Calculated properties

We ran DFT (PBEsol) on CrRaS2 (P4/nmm) (+1.5% biaxial strain in the (001) plane) and found that its electronic DOS in a window of about ±0.2 eV centered on the Fermi energy is 0.163 states/eV per atom, its spin polarization near E_F is 78.63 %, its maximum site-projected spin moment is 3.429 μ_B, its MCA energy (positive for easy-axis anisotropy) is 0.097 meV/atom, its MAE density (easy axis if positive) is 0.631 MJ/m³ and its orbital moment m_orb of the most strongly magnetic element is -0.023 μ_B. When Sc6Bi4SeS (C2) is calculated with r2SCAN meta-GGA, the electronic DOS in a window of about ±0.4 eV centered on the Fermi energy is 0.456 states/eV per atom. We ran SG4 on AlNi2 (Pnma) (on the lattice of Pd2Al) and found that its electronic DOS in a window of about ±0.4 eV centered on the Fermi energy is 0.875 states/eV per atom. When OZn (P3m1) is calculated with DFT (PBEsol) (remark: doubtful: two programs disagree under PBEsol), the median optical transition energy is 5.696 eV. When Mo2SSeTe2 (P3m1) is calculated with GW (G0W0 from r2SCAN), the computed smallest direct gap is 0.545 eV. When Li3NbS3Se (R3m) is calculated with PET-OMat-S (machine-learned potential), the single-crystal elastic constant C44 is 10.92 GPa, the ν (Hill average) is 0.248, the v_L (polycrystal) is 3.089 km/s, the polycrystalline shear wave velocity is 1.787 km/s and the Debye temperature from elastic wave velocities is 192.1 K. When NaS4ScSn (Imma) is calculated with r2SCAN meta-GGA, the ΔH_f is -1.31 eV per atom. When Ca2Nb2O7 (C2/m) is calculated with SCAN, the computed energy gap is 4.63 eV. Experimentally, Ca2Nb2O7 (phase not stated) has a band gap of 4.3 eV (powder). When RbNaBa2P2 (P-4m2) is calculated with MS-B86bl, the hole effective mass m_h* harmonically averaged over directions is 1.339 m₀. We ran HSE06 hybrid DFT on Fe2Ni (P-3m1) and found that its computed energy gap is 0.00 eV. When Co3Rh (Imm2) is calculated with DFT (PBEsol), the wavenumber of the lowest-lying optical phonon at the Brillouin zone centre (negative if imaginary) is 145.7 cm^-1. When Co2PdPt (Pmmm) is calculated with PBEsol+SOC, the magnetization M is 1.09 μB per atom. When Ag2CdSe3SnTe (Cm) is calculated with r2SCAN meta-GGA, the cell volume per atom is 29.4 Å3/atom. When MoPd2 (I4/mmm) is calculated with SevenNet-0 (machine-learned potential), the cell volume per atom is 15.3 Å3/atom. When CaO4W (I41/a) is calculated with DFT-LDA, the cell volume per atom is 12.2 Å3/atom. Measurements on it find a volume of 13.02 Å³/atom (298 K, diffraction). We ran LAK on CuZn5O6 (P3m1) (remark: doubtful: it includes the strain energy of another functional's geometry) and found that its ΔH_f is -1.61 eV per atom. When IrLa2O6Zn (P21/c) (at 2.5 GPa) is calculated with r2SCAN meta-GGA, the cell volume per atom is 12.5 Å3/atom. When AuCl3 (P21/c) (at 1.5 GPa) is calculated with B1WC, the computed smallest direct gap is 2.424 eV. When CrCs4Te4 (I-42m) is calculated with optB88-vdW, the maximum site-projected spin moment is 2.180 μ_B. We ran HSE06+BSE on C18H16Cl2N4O2S2 (P-1) and found that its lowest direct exciton binding energy is 1.656 eV and its spectral position of the lowest-energy bright exciton is 2.908 eV. When KLiPTl (R3m) is calculated with DFT (PBEsol) (remark: doubtful), the mean clamped-ion dielectric constant is 9.685 and the long-wavelength index of refraction (isotropic average) is 3.112. We ran HSE06+D3(BJ) on CH3Br (P21/c) and found that its average electron effective mass is 1.31 m₀. We ran PBEsol+DMFT on Bi3O9RuSc2 (P-3m1) and found that its largest lasting magnetic moment of any d shell in the paramagnetic regime is 0.894 μ_B and its max. instantaneous d moment is 1.471 μ_B. When ordered Sr0.5Ca0.5Lu2O4 (Amm2) is calculated with DFT (PBEsol), the hole effective mass m_h* harmonically averaged over directions is 1.349 m₀. When Al3As6Ga4Sb (R3m) is calculated with DFT (PBEsol), the ΔH_f is -0.30 eV per atom. When TaSn3S8 (P-3m1) (-1.5% biaxial strain in the (0001) plane, other dimensions held) is calculated with r2SCAN+D3(BJ), the electronic DOS in a window of about ±0.4 eV centered on the Fermi energy is 0.155 states/eV per atom, the E_strain is 6.059 meV/atom and the average in-plane stress (σ_xx + σ_yy)/2 (tensile > 0) is -2.966 GPa. We ran HSE06 hybrid DFT on CuFeS2 (I-4) (+1.5% uniaxial strain along [001]) and found that its magnetization M is 0.00 μB per atom. We ran rVV10 on C18H10S4 (P-1) (at 4 GPa) and found that its computed smallest direct gap is 0.654 eV. When C6H11NO5 (P1) is calculated with HSE06+BSE, the lowest direct exciton binding energy is 3.157 eV and the n_BSE(589 nm) is 1.654. When HgMn3Se3Te (P3m1) is calculated with PET-OMat-S (machine-learned potential) (remark: not the ground state), the ΔH_f is -0.28 eV per atom. We ran DFT (PBEsol) on MgSe2 (Pa-3) (on the lattice of MgTe2) and found that its static k value is 23.0. When AsNi6Ta (P4/mmm) is calculated with PBEsol+DMFT, the largest lasting magnetic moment of any d shell in the paramagnetic regime is 0.138 μ_B, the max. instantaneous d moment is 1.031 μ_B and the quasiparticle mass renormalization is 1.384.